First-principles data

structural model 2 of GeO₂ on (001)-oriented Ge, model's 6 Ge atoms bonded to three Ge and one O in the Ge in a stack
functional: PBEsol on HSE06 geometries
remark: atoms' shifts narrowly missed their lab check; one small model of the interface
mean initial-state Ge 2p binding-energy shift (relative to the mean line inside the Ge): 0.08 eV
lowest initial-state Ge 2p binding-energy shift (relative to the mean line inside the Ge): -0.10 eV
highest initial-state Ge 2p binding-energy shift (relative to the mean line inside the Ge): 0.17 eV

the gas-phase reaction Y(EtCp)3 + H2O → Y(EtCp)2(OH) + EtCpH
functional: PBE0-D3(BJ)
magnitude of the transition state's imaginary frequency: 1026 cm-1
O-H distance in the transition state (breaking bond): 1.345 Å
Y-C distance in the transition state (breaking bond): 3.659 Å
C-H distance in the transition state (forming bond): 1.318 Å
Y-O distance in the transition state (forming bond): 2.202 Å

amorphous InGaZnO4 (cooled at 3 K/ps), O atom (bonded to 2 Ga and 2 Zn; 3.04 Å from the defect) at interstitial H (charge +1; as a hydroxyl; nearest metals Zn at 2.5 Å, Zn at 2.6 Å, In at 2.7 Å, Zn at 2.9 Å and Zn at 3.0 Å)
functional: LAK on r²SCAN geometries
remark: such values missed their lab check; a learned potential made the glass
quadrupole coupling C_Q of ¹⁷O: 2.93 MHz

intermediate of the gas-phase oxidative addition IrCp(CO) + SiH2Cl2 → IrH(SiHCl2)Cp(CO), triplet, with both the old and the new bonds, off the path
functional: PW6B95-D3(BJ)//ωB97X-D3(BJ)
remark: not checked against measurements; strong spin-orbit coupling is left out
enthalpy at 298 K relative to the separated reactants: -21.4 kJ/mol

step in which adsorbed CH₂CC and adsorbed O react to give adsorbed CHCC and adsorbed OH on Ru(0001)
functional: RPBE//rev-vdW-DF2
activation barrier from the separately adsorbed reactants: 1.74 eV

MgO (Fm-3m), N on O's site, charge +1, spin 1, about D3d symmetry, nucleus: Mg with 5 O at 2.01 to 2.10 Å and 1 N at 2.22 Å, 2.22 Å from the atom with the most spin, mean of 6 alike
functional: HSE06
remark: the isotropic part lacks core polarization
isotropic ²⁵Mg hyperfine coupling a: 1.81 MHz
axial ²⁵Mg hyperfine coupling b (A∥ = a + 2b): -0.57 MHz

isolated Cl atom on suspended pristine monolayer h-BN
functional: r²SCAN+rVV10
remark: r2SCAN+rVV10 missed the one such barrier measured; bonds of the sheet break open
energy relative to the free atom (at the transition state for passing through): 8.76 eV
energy relative to ½ Cl2 (at the transition state for passing through): 10.05 eV

In-site Mg in free-standing InSe single layer
functional: dielectric-dependent range-separated hybrid r²SCAN
remark: such values missed their lab check
transition level above valence band (+1/0): 1.03 eV
transition level below conduction band (+1/0): 2.15 eV
transition level relative to the vacuum level (+1/0): -5.91 eV
transition level above valence band (0/-1): 1.58 eV
transition level below conduction band (0/-1): 1.60 eV
transition level relative to the vacuum level (0/-1): -5.37 eV

clean Si(001)-2×1, gain peak (mostly the antisymmetric C-H stretch of CH3 bonded to Si) in the infrared difference spectrum (after less before, reacting groups only, field normal to the surface, 20 cm-1 line width) of the step SiH3CH3(g) → SiH2CH3* + H* (at the two atoms of one dimer (bare Si and bare Ge)), 2.4 nm² cell
functional: r²SCAN+rVV10
remark: the product may have lower forms
harmonic wavenumber: 3097 cm-1

BiI⁺ + I + 2e⁻ channel in electron ionization of gaseous BiI₂
functional: B2GP-PLYP-D3(BJ)//ωB97X-D3(BJ)
remark: not checked against measurements
thermochemical threshold energy at 0 K: 9.50 eV

a-HfO₂ with an OH site density of 6.7 sites/nm², reaction [C5H9O2]* + HfCp(NMe2)3 → NMe2* + [C5H9O2]Hf(C5H5)(NMe2)2* (HfCp(NMe2)3 = (cyclopentadienyl)tris(dimethylamido)hafnium) at a full inhibitor layer of pivalic acid (bound by tBuCOOH + OH* → C5H9O2* + H2O; 3.3 per nm²), less one molecule per cell,, surface cell area 1.19 nm²
functional: HSE06-D3(BJ)//r²SCAN+rVV10
remark: not checked against measurements; a product has no bond to the surface, and might desorb; one patch of a glass that a learned potential made
reaction energy (from the separated reactants to the adsorbed products): -1.00 eV

elementary step Zn(C₂H₅)₂* + * → Zn(C₂H₅)* + C₂H₅* on Ir(111)
functional: optB88-vdW//rev-vdW-DF2
remark: this method puts whole depositions too far uphill
reaction energy (each species adsorbed separately): -0.82 eV

Cu self-diffusion along the Σ5 (210)[001] symmetric tilt grain boundary in fcc Cu
functional: r2SCAN
remark: this method missed its lab check
migration barrier of the Cu vacancy (along [001]): 0.32 eV
migration barrier of the Cu vacancy (along [1-20]): 0.35 eV
migration barrier of the Cu self-interstitial (along [001]): 0.51 eV
migration barrier of the Cu self-interstitial (along [1-20]): 0.74 eV

gaseous S(O)H, name: hydridooxosulfur
functional: binary-encounter-Bethe (BEB) theory on Hartree-Fock orbitals with an ωB97M-V threshold
remark: not checked against measurements
total electron-impact ionization cross section at 100 eV: 4.70 Å²
total electron-impact ionization cross section at 200 eV: 3.83 Å²
total electron-impact ionization cross section at 500 eV: 2.29 Å²
total electron-impact ionization cross section at 1000 eV: 1.40 Å²

low-density non-crystalline SiO₂, one NH3 molecule, at the migration bottleneck of one glass model, inside a ring with 9 Si and 9 O members, centred 2.8 Å from the nearest atom before gas insertion, tightest contact 2.33 Å from guest H to host O
functional: r²SCAN+rVV10
remark: not checked against measurements; the glass is a bond-switching model; one of the path's saddles is unconfirmed, so the barrier may be too low; a lower path may be missing; the top is approximate, as no saddle converged
barrier to permeation (highest point of the easiest path through the glass, relative to the free gas): -0.23 eV
barrier to diffusion (highest point of the easiest path through the glass, relative to the lowest site): 0.50 eV
zero-point correction to the barrier to permeation: 0.06 eV

α-gallium(III) nitride, As substituting for N (As_{N}), lowest-energy configuration for each charge state
functional: r2SCAN
remark: not checked against measurements
relaxation volume (charge +1, Fermi level at the valence band top): 17.3 Å³
relaxation volume (charge +1, Fermi level at the conduction band bottom): 23.0 Å³
slope of the formation energy with tensile biaxial strain in the (001) plane (charge +1, Fermi level at the valence band top): -308 meV/%
slope of the formation energy with tensile strain under uniaxial stress along [100] (charge +1, Fermi level at the valence band top, minimum over orientations): -125 meV/%
slope of the formation energy with tensile strain under uniaxial stress along [100] (charge +1, Fermi level at the valence band top, maximum over orientations): -62 meV/%

4H-SiC (P63mc), interstitial C, 4H polytype, charge 0, Cs symmetry, local vibrational mode: the 3rd highest of 4, mostly of atoms other than the defect's C
functional: r2SCAN
remark: the ground state's spin is unsure
harmonic wavenumber: 1033 cm-1
harmonic wavenumber (¹³C in place of ¹²C at a C 1.36 Å from the defect's C): 1002 cm-1

zirconium mononitride (Fm3̄m, no. 225), Mo hopping between interstitial positions
functional: optB86b-vdW on r²SCAN geometries
remark: not checked against measurements
migration barrier (in all three dimensions): 1.46 eV
solution energy at the highest saddle (against bulk Mo): 11.10 eV

substrate-free ZrO₂ film with a thickness of 6 cation layers, cut parallel to the (001) plane of the polar Pca21 crystal, [001] polar axis, two-sided HF adsorption, 1 per side per 27 Å² cell, sides defined by the as-cut polarization
functional: PBEsol on r²SCAN+rVV10 geometries
remark: not checked against measurements; the film left that phase as it relaxed, and what it became depends on the search
excess energy per surface area (mean of both faces, relative to the crystal and free HF at 0 K): 0.039 J/m²
energy relative to the bulk monoclinic (P21/c) phase and free HF at 0 K: 63.1 meV per cation

MgRh₆As₄ (P6̄m2, no. 187)
functional: r2SCAN
lattice constant a: 7.288 Å
lattice constant c: 3.626 Å
experiment: a = 7.271, c = 3.612 Å (X-ray diffraction)

ordered Hf₀.₅Zr₀.₅O₂ (Pc, no. 7), C substituting for O next to interstitial H (C_{O}–Hᵢ), polar ortho. phase, Hf and Zr (001) planes stacked alternately, O site of coordination number 3, net charge +1, C1 defect symmetry
functional: HSE06 at r²SCAN's lattice
remark: the structure may be metastable in r2SCAN
bond length H-C (at the defect): 1.091 Å

bixbyite indium(III) oxide (Ia3̄, no. 206), Ti substituting for In next to an O interstitial (Ti_{In}–Oᵢ), S = 1/2 center of charge 0 and roughly C1 symmetry, on the In site coordinated by 6 O at 2.19 Å on average
functional: HSE06
remark: this charge is never the stable one
net spin on all the In atoms: -0.01 electrons
net spin on all the O atoms: 1.06 electrons
net spin on all the Ti atoms: -0.05 electrons

a-TiO₂ with an OH site density of 4.1 sites/nm², reaction Ru(tmm)(CO)3 → Ru(tmm)(CO)2* + CO (Ru(tmm)(CO)3 = tricarbonyl(trimethylenemethane)ruthenium), surface cell area 1.46 nm²
functional: rev-vdW-DF2//r²SCAN+rVV10
remark: r2SCAN+rVV10 missed its lab check on barriers; a lower path may exist; one patch of a glass that a learned potential made
activation barrier (from the adsorbed state): 1.73 eV
transition-state energy (relative to the separated reactants): 1.06 eV

Si2N2O (Cmc21), vacancy of O next to a vacancy of Si, charge 0, spin 1, about C1 symmetry, nucleus: O with 2 Si at 1.61 to 1.64 Å, 5.21 Å from the atom with the most spin
functional: HSE06
remark: the ground state is unsure
isotropic ¹⁷O hyperfine coupling a: -2.17 MHz
axial ¹⁷O hyperfine coupling b (A∥ = a + 2b): -1.14 MHz
quadrupole coupling eQVzz/h of ¹⁷O: -5.34 MHz
field-gradient asymmetry η: 0.08
net spin on the atom (in its Voronoi cell): 0.011 electrons
net s spin on the atom (in its PAW sphere): 0.001 electrons